First-principles data

Compound & Space group & Theory & Remark & Result & observed \\
\hline
hexagonal Li$_8$GeO$_6$ & P6$_3$cm, #185 & LDA & - & bulk modulus 88 GPa & - \\
orthorhombic dinickel silicide (Ni$_2$Si) & Pnma, #62 & SevenNet-0 (machine-learned potential) & - & atomic volume 10.9 Å3/atom & volume 10.87 Å³/atom (diffraction) \\
hexagonal Mn$_2$BiCl & P$\bar{6}$m2, #187 & PBE & - & atomic volume 23.7 Å3/atom & - \\
AgI & Pm-3m & PBEsol & doubtful & D(E) averaged from about 0.2 eV below to about 0.2 eV above E$_F$ 0.121 states/eV per atom & - \\